Simulation summary

| Compound | Space group | Case | Method | Remark | Volume per atom [A^3/atom] | measured |
|---|---|---|---|---|---|---|
| Mg4SSeTe2 | P1 | - | PBEsol | - | 28.5 | - |
| PbSiC2 | R3m | - | PET-OMat-S (machine-learned potential) | - | 14.4 | - |
| Al5PAs3Sb | R3m | - | PBEsol | - | 23.5 | - |
| AlBN2 | R3m | P = 5 GPa | rev-vdW-DF2 | - | 8.1 | - |
| InGaTe2 | P-6m2 | - | LDA | - | 31.0 | - |
| Ga2SeS | P-6m2 | - | r²SCAN+rVV10 | - | 23.0 | - |
| LaSc4Al2N7 | I4mm | - | PET-MAD-S 1.6 (machine-learned potential) | - | 11.7 | - |
| α-quartz SiO2 | - | +1.6% biaxial strain parallel to (0001) | PET-OMat-S+D3(BJ) (machine-learned potential) | - | 13.0 | unstrained SiO2 (P3221): volume 12.55 Å³/atom (diffraction) |
| γ-Ge3N4 | - | - | SevenNet-0 (machine-learned potential) | - | 10.3 | - |
| CoNiAl2 | Pmc2_1 | - | PET-OMat-S (machine-learned potential) | - | 12.2 | - |
| VTaNbC3 | C2/m | C2/m order with 67% unlike pairs | PET-OMat-S (machine-learned potential) | - | 10.6 | - |
| GeSi5N8 | Pm | uniaxial strain ∥ [010]: +2% | PET-OMAD-S (machine-learned potential) | - | 10.9 | - |
| SnSi7C8 | Pm | - | LDA | - | 10.7 | - |
| PtSn4 | Ccce | -1% biaxial strain parallel to (001) | PBEsol | - | 23.1 | unstrained PtSn4 (Ccce): volume 23.39 Å³/atom (diffraction) |
| In2GaSb3 | C2221 | - | PBE+D3 | - | 33.7 | - |
| KAuS | Cmcm | uniaxial strain ∥ [001]: -2.4% | SevenNet-0 (machine-learned potential) | doubtful: it relaxed to a cell whose proportions differ from the given one's by over 8% | 29.9 | unstrained KAuS (Cmcm): volume 26.89 Å³/atom (diffraction) |
| cubic ZrO2 | Fm-3m | at 6 GPa | PBEsol | - | 10.6 | ZrO2 (Fm-3m) at ambient pressure: volume 11.34 Å³/atom (diffraction) |
| YbTe | Fm-3m | - | PBE | doubtful | 32.0 | volume 32.25 Å³/atom (diffraction) |
| elpasolite Cs2NaYBr6 | - | - | PBE+SOC | - | 38.0 | volume 36.12 Å³/atom (diffraction) |
| TaSSe | P6_3mc | P = 1 GPa | rev-vdW-DF2 | - | 20.4 | - |
| MnCoPt3Pd3 | P-4m2 | uniaxial strain ∥ [001]: -1.2% | PET-OMat-S (machine-learned potential) | - | 14.8 | - |
| Y2Sc2InN5 | R3m | - | PET-OMat-S (machine-learned potential) | - | 13.1 | - |
| L12 Pt3Sn | Pm-3m | -2.25% biaxial strain in the (110) plane | r2SCAN | - | 16.1 | unstrained Pt3Sn (Pm-3m): volume 16.00 Å³/atom (diffraction) |
| ScInO3 | P6_3/mmc | - | PBE | - | 13.4 | - |
| Pb3SeTe2 | P-3m1 | - | PET-OMat-S (machine-learned potential) | - | 33.5 | - |
| HgMgS2 | P3m1 | uniaxial strain ∥ [0001]: -1% | BLYP | - | 26.6 | - |
| Mo3InTe3 | P6_3/m | -0.5% biaxial strain parallel to (11-20) | PBEsol | - | 24.4 | - |
| alpha-MnTe | P63/mmc | - | PBE | not the ground state | 22.9 | volume 25.20 Å³/atom (diffraction) |
| Li8S3O | Pm-3m | - | PET-OMAD-S (machine-learned potential) | - | 13.1 | - |
| cubic PbTiO3 | - | - | r2SCAN | - | 12.2 | PbTiO3 (P4mm): volume 12.66 Å³/atom (90 K, diffraction) |
| Mg10LiPb | P-62m | - | PET-OMat-S (machine-learned potential) | - | 23.1 | - |
| Ge6O | P-31m | at 20 GPa | GFN1-xTB (tight binding) | doubtful: it relaxed to a cell whose proportions differ from the given one's by over 8% | 15.9 | - |